rock-salt niobium monocarbide (space group Fm3̄m), pressure: 3 GPa / DFT (PBEsol) / mean density of states in a window of roughly ±0.2 eV centred on E_F: 0.355 states/eV per atom / average v_F: 8.243 10⁵ m/s / free-carrier plasma energy averaged over all directions: 7.647 eV / product of resistivity and electron mean free path, averaged over directions: 7.003 10⁻¹⁶ Ω m²
GaInPSb (space group Pmm2) / PET-OMAD-S (machine-learned potential) / minimum optical phonon frequency ω_min at the Γ point (imaginary modes negative): 56.16 1/cm
MgPb (space group P4/mmm), +1.2% biaxial strain in the (001) plane / DFT-LDA / average volume per atom: 25.0 Å³/atom
Ta₂CrN₃ (space group P6̄2m), pressure: 12 GPa / DFT (PBE) / mean density of states in a window of roughly ±0.2 eV centred on E_F: 0.279 states/eV per atom / degree of spin polarisation around E_F: 57.87 % / largest local spin magnetic moment μ_spin: 1.300 μB
TaRuCoAl (space group P4mm), pressure: 2 GPa / DFT (PBEsol) (remark: without LO-TO splitting) / ω_max(Γ): 380 1/cm
Mn₅Se₈ (space group C2/m) / DFT (PBEsol) / calculated density: 6.527 g/cc / mean nearest-neighbour distance: 2.410 Å / a-axis length: 10.78 Å / b lattice parameter: 7.082 Å / lattice constant c: 6.045 Å / conventional unit cell angle β: 91.00 degrees
ScTlMo₂O₈ (space group P3̄m1) / DFT-LDA (remark: doubtful) / electron band mass: 1.28 mₑ
anatase-type ZrO2 (space group I41/amd), -3% biaxial strain in the (110) plane / DFT-LDA / ε_s: 15.1 [experiment: ZrO2 (phase not stated): static permittivity 25 (gate dielectric)]
MgCd₄Se₂Te₃ (space group I4̄m2), -1.5% axial strain in the [110] direction / DFT (PBEsol) / avg. transverse strain ε_T: 0.637 %
La3Ti2N3O4 (space group I-4m2), at 12 GPa / PBEsol0 / calculated minimum direct band gap: 2.828 eV
cubic barium zirconate, (110) plane strained biaxially by +1.6% / DFT (PBE) / calculated band gap: 2.99 eV [experiment: unstrained BaZrO3 (cubic perovskite, Pm-3m): band gap 5.3 eV]
silicon (Si) (space group C2/m), +3.6% axial strain in the [100] direction / DFT (PBEsol) / average volume per atom: 21.3 Å³/atom [experiment: unstrained Si (Fd-3m): volume 20.02 Å³/atom (298 K, diffraction)]
In₂GaP₃ (space group P3m1) / DFT (PBEsol) / calculated minimum direct band gap: 0.534 eV
ilmenite magnesium metastannate, pressure: 3 GPa / DFT (PBEsol) / calculated minimum direct band gap: 3.098 eV
Hg₄Zn₂Se₃Te₃ (space group Pm) / PET-OMat-S (machine-learned potential) (remark: without LO-TO splitting) / ω_max(Γ): 186 1/cm
IrCo (space group R-3m), -2.4% biaxial strain in the (0001) plane / DFT (PBE) / calculated band gap: 0.00 eV
Ca2RuO4 (space group Cmce), -2% biaxial strain in the (001) plane / PET-OMat-S (machine-learned potential) / strain energy E_s: 6.494 meV atom⁻¹ / direction-averaged in-plane stress σ_ip (positive for tension): -4.180 GPa
fluorite-type CoSi2 (space group Fm-3m), at 12 GPa / DFT-LDA / average volume per atom: 11.7 Å³/atom [experiment: CoSi2 (Fm-3m) at ambient pressure: volume 12.87 Å³/atom (diffraction)]
Ga₃AlB₂N₆ (space group Cm) / HSE06@PBE / calculated minimum direct band gap: 2.826 eV
Th₂Zn (space group I4/mcm) / r2SCAN meta-GGA / a-axis length: 7.656 Å / lattice constant c: 5.509 Å / calculated density: 10.89 g/cc / mean nearest-neighbour distance: 3.049 Å [experiment: a = 7.6 Å]
GeScSbTe₄ (space group I4̄m2), -0.75% axial strain in the [001] direction / MACE-MPA-0 (machine-learned potential) / average volume per atom: 30.9 Å³/atom
Sc2In2AlN5 (space group C2/m) / DFT (PBE) (remark: doubtful) / reciprocal of the direction-averaged inverse hole effective mass: 0.755 mₑ
Ba₃Si₆N₂O₁₂ (space group P3̄), uniaxial [11̄00] strain of +2%, laterally clamped / DFT (PBEsol) / strain energy E_s: 2.410 meV atom⁻¹ / applied uniaxial stress (σ > 0 for tension): 3.106 GPa
TlAsI₄ (space group Cmmm) / revPBE+D3(BJ) / electron band mass: 0.24 mₑ